| crystal | symmetry | system | method | remark | result | lab value |
|---|---|---|---|---|---|---|
| ZrN | P-6m2 | - | DFT-PBE | - | density ρ 7.074 g/cm^3; nearest-neighbor distance averaged over all atoms 2.321 angstrom; length of lattice vector a 3.130 angstrom; c-axis lattice parameter 2.912 angstrom; average distance from the Zr site to its 6 nearest neighbors 2.321 angstrom | ZrN (Fm-3m): density = 7290 kg/m³ (theoretical, fully dense) |
| In<sub>4</sub>PAs<sub>2</sub>Sb | P3m1 | - | DFT-PBEsol | - | density ρ 5.455 g/cm^3; nearest-neighbor distance averaged over all atoms 2.629 angstrom; length of lattice vector a 4.332 angstrom; c-axis lattice parameter 14.27 angstrom; average distance from the In site to its 4 nearest neighbors 2.663 angstrom | - |
| Hf<sub>2</sub>TiN<sub>2</sub> | R3m | - | DFT-PBE | - | density ρ 10.93 g/cm^3; nearest-neighbor distance averaged over all atoms 2.222 angstrom; length of lattice vector a 3.165 angstrom; c-axis lattice parameter 22.74 angstrom; average distance from the Ti site to its 3 nearest neighbors 2.170 angstrom | - |
| CaZn2N2 | P-3m1 | - | DFT-PBE | - | density ρ 5.208 g/cm^3; nearest-neighbor distance averaged over all atoms 2.190 angstrom; length of lattice vector a 3.478 angstrom; c-axis lattice parameter 6.051 angstrom; average distance from the Ca site to its 6 nearest neighbors 2.548 angstrom | a = 3.464, c = 6.01 Å (powder X-ray diffraction) |
| ZnAl2P2I2 | Fmm2 | C2 order with 100% unlike pairs | DFT-PBE | - | density ρ 3.379 g/cm^3; nearest-neighbor distance averaged over all atoms 2.425 angstrom | - |
| TaGe | I-4m2 | - | DFT-PBEsol | - | density ρ 12.03 g/cm^3; nearest-neighbor distance averaged over all atoms 2.574 angstrom; length of lattice vector a 4.946 angstrom; c-axis lattice parameter 2.861 angstrom; average distance from the Ta site to its 6 nearest neighbors 2.670 angstrom | - |
| InAuO | Cmme | at 9 GPa | DFT-PBEsol | - | density ρ 10.75 g/cm^3; nearest-neighbor distance averaged over all atoms 2.086 angstrom; average distance from the Au site to its 2 nearest neighbors 2.010 angstrom | - |
| HfNiSi4 | R-3m | - | DFT-PBEsol | - | density ρ 6.356 g/cm^3; nearest-neighbor distance averaged over all atoms 2.367 angstrom; length of lattice vector a 3.671 angstrom; c-axis lattice parameter 23.47 angstrom; average distance from the Hf site to its 8 nearest neighbors 2.731 angstrom | - |
| Sc<sub>2</sub>TaNbO<sub>8</sub> | Immm | - | DFT-r2SCAN | - | density ρ 5.702 g/cm^3; nearest-neighbor distance averaged over all atoms 1.996 angstrom; length of lattice vector a 6.257 angstrom; unit-cell parameter b 6.670 angstrom; c-axis lattice parameter 6.862 angstrom; average distance from the Sc site to its 6 nearest neighbors 2.108 angstrom | - |
| KCoSe<sub>2</sub> | C2/c | - | DFT-PBEsol | not the ground state | density ρ 4.448 g/cm^3; nearest-neighbor distance averaged over all atoms 2.518 angstrom; length of lattice vector a 6.964 angstrom; unit-cell parameter b 11.08 angstrom; c-axis lattice parameter 5.384 angstrom; β (conventional cell) 113.0 deg | - |
| Al<sub>3</sub>As<sub>2</sub>Sb | P3m1 | - | DFT-r2SCAN | - | density ρ 3.903 g/cm^3; nearest-neighbor distance averaged over all atoms 2.499 angstrom; length of lattice vector a 4.132 angstrom; c-axis lattice parameter 20.29 angstrom; average distance from the Al site to its 4 nearest neighbors 2.534 angstrom | - |
| L12 ScIr<sub>3</sub> | Pm-3m | - | DFT-PBEsol | - | density ρ 17.41 g/cm^3; nearest-neighbor distance averaged over all atoms 2.757 angstrom; length of lattice vector a 3.899 angstrom; average distance from the Ir site to its 12 nearest neighbors 2.757 angstrom | - |
| CoFePt<sub>2</sub> | P4/mmm | - | DFT-PBEsol | not the ground state | density ρ 16.09 g/cm^3; nearest-neighbor distance averaged over all atoms 2.626 angstrom; length of lattice vector a 3.782 angstrom; c-axis lattice parameter 3.643 angstrom; average distance from the Co site to its 12 nearest neighbors 2.642 angstrom | - |
| Ag<sub>2</sub>CoSn | Fm-3m | - | DFT-PBEsol | - | density ρ 9.918 g/cm^3; nearest-neighbor distance averaged over all atoms 2.776 angstrom; length of lattice vector a 6.411 angstrom; average distance from the Co site to its 8 nearest neighbors 2.776 angstrom | - |
| rutile HfO<sub>2</sub> | - | - | DFT-PBE | - | density ρ 9.041 g/cm^3; nearest-neighbor distance averaged over all atoms 2.106 angstrom; length of lattice vector a 4.885 angstrom; c-axis lattice parameter 3.241 angstrom; shortest interatomic distance involving Hf 2.106 angstrom | HfO2 (phase not stated): density = 10.2 g/cm³ |
| Cs<sub>2</sub>SnI<sub>6</sub> double perovskite | - | +1% uniaxial strain along [001] | DFT-r2SCAN | - | density ρ 4.570 g/cm^3; nearest-neighbor distance averaged over all atoms 3.172 angstrom; minimum first-shell distance around I 2.883 angstrom; longest I bond length in the first coordination shell 2.891 angstrom; avg. transverse strain ε<sub>T</sub> -0.305 % | - |
| fluorite TiO2 | Fm-3m | - | DFT-PBEsol | - | density ρ 4.865 g/cm^3; nearest-neighbor distance averaged over all atoms 2.069 angstrom; length of lattice vector a 4.777 angstrom; average distance from the Ti site to its 8 nearest neighbors 2.069 angstrom | TiO2 (phase not stated): density = 4.1 g/cm³ |
| La<sub>2</sub>NF<sub>2</sub>Br | P-6m2 | - | DFT (LDA) | - | density ρ 5.709 g/cm^3; nearest-neighbor distance averaged over all atoms 2.493 angstrom; length of lattice vector a 4.128 angstrom; c-axis lattice parameter 16.16 angstrom; first-shell ⟨d⟩ at the La site 2.408 angstrom | - |
| BaAl<sub>2</sub>ZrO<sub>6</sub> | P4/mmm | - | DFT-PBEsol | - | density ρ 6.050 g/cm^3; nearest-neighbor distance averaged over all atoms 1.995 angstrom; length of lattice vector a 3.735 angstrom; c-axis lattice parameter 7.448 angstrom; average distance from the Zr site to its 12 nearest neighbors 2.513 angstrom | - |
| Hf<sub>4</sub>WN<sub>5</sub> | I4/mmm | - | DFT-PBE | - | density ρ 14.12 g/cm^3; nearest-neighbor distance averaged over all atoms 2.222 angstrom; length of lattice vector a 3.176 angstrom; c-axis lattice parameter 22.57 angstrom; average distance from the W site to its 6 nearest neighbors 2.253 angstrom | - |
| YLuSi2O7 | C2/c | - | DFT-r2SCAN | - | density ρ 5.085 g/cm^3; nearest-neighbor distance averaged over all atoms 1.737 angstrom; length of lattice vector a 10.47 angstrom; unit-cell parameter b 8.922 angstrom; c-axis lattice parameter 6.827 angstrom; β (conventional cell) 117.7 deg | - |
| SnPbSi | Cm | - | DFT-PBE | - | density ρ 6.053 g/cm^3; nearest-neighbor distance averaged over all atoms 2.580 angstrom; length of lattice vector a 14.88 angstrom; unit-cell parameter b 4.472 angstrom; c-axis lattice parameter 6.451 angstrom; β (conventional cell) 115.2 deg | - |
| Ge<sub>2</sub>SnTiO<sub>6</sub> | P4mm | - | DFT-PBEsol | - | density ρ 5.271 g/cm^3; nearest-neighbor distance averaged over all atoms 1.974 angstrom; length of lattice vector a 3.750 angstrom; c-axis lattice parameter 9.136 angstrom; first-shell ⟨d⟩ at the Ge site 2.679 angstrom | - |
| Pb3P2As4Cl4 | P3m1 | - | rev-vdW-DF2 | - | density ρ 5.374 g/cm^3; nearest-neighbor distance averaged over all atoms 2.409 angstrom; length of lattice vector a 6.409 angstrom; c-axis lattice parameter 9.772 angstrom; first-shell ⟨d⟩ at the Cl site 2.241 angstrom | - |
| InScSe<sub>2</sub> | I4/mcm | - | DFT (LDA) | - | density ρ 5.278 g/cm^3; nearest-neighbor distance averaged over all atoms 2.745 angstrom; length of lattice vector a 7.676 angstrom; c-axis lattice parameter 6.785 angstrom; average distance from the Sc site to its 4 nearest neighbors 2.561 angstrom | - |
| NiFe<sub>3</sub>O<sub>6</sub> | R3 | - | DFT-PBEsol | doubtful | density ρ 6.232 g/cm^3; nearest-neighbor distance averaged over all atoms 1.872 angstrom; length of lattice vector a 4.767 angstrom; c-axis lattice parameter 13.09 angstrom; average distance from the Ni site to its 6 nearest neighbors 1.968 angstrom | - |
| Ti<sub>2</sub>MnFe | P4/mmm | - | DFT-PBEsol | - | density ρ 6.825 g/cm^3; nearest-neighbor distance averaged over all atoms 2.536 angstrom; length of lattice vector a 2.927 angstrom; c-axis lattice parameter 5.866 angstrom; average distance from the Fe site to its 8 nearest neighbors 2.537 angstrom | - |
| Y<sub>2</sub>CuO<sub>4</sub> | I4/mmm | - | DFT-PBEsol | - | density ρ 5.998 g/cm^3; nearest-neighbor distance averaged over all atoms 2.092 angstrom; length of lattice vector a 3.826 angstrom; c-axis lattice parameter 11.55 angstrom; average distance from the Y site to its 4 nearest neighbors 2.226 angstrom | a = 3.86, c = 11.72 Å (powder, X-ray diffraction) |
| BaSrTi<sub>2</sub>O<sub>6</sub> | Fm-3m | -1.6% uniaxial strain along [001] | DFT-PBE | - | density ρ 5.510 g/cm^3; nearest-neighbor distance averaged over all atoms 2.145 angstrom; minimum first-shell distance around O 1.961 angstrom; longest O bond length in the first coordination shell 2.001 angstrom; avg. transverse strain ε<sub>T</sub> 0.421 % | - |
| GeSiO<sub>4</sub> | P2/m | - | DFT-PBEsol | - | density ρ 5.281 g/cm^3; nearest-neighbor distance averaged over all atoms 1.809 angstrom | - |
| HfWS<sub>2</sub>Se<sub>2</sub> | P3m1 | - | PBE+D3(BJ) | - | density ρ 7.888 g/cm^3; nearest-neighbor distance averaged over all atoms 2.519 angstrom; length of lattice vector a 3.385 angstrom; c-axis lattice parameter 12.40 angstrom; average distance from the Hf site to its 6 nearest neighbors 2.573 angstrom | - |
| fluorite-type Al<sub>2</sub>Cu | Fm-3m | - | DFT-PBEsol | - | density ρ 4.147 g/cm^3; nearest-neighbor distance averaged over all atoms 2.481 angstrom; length of lattice vector a 5.731 angstrom; shortest interatomic distance involving Cu 2.481 angstrom | Al2Cu (I4/mcm): density = 4.35 g/cm³ |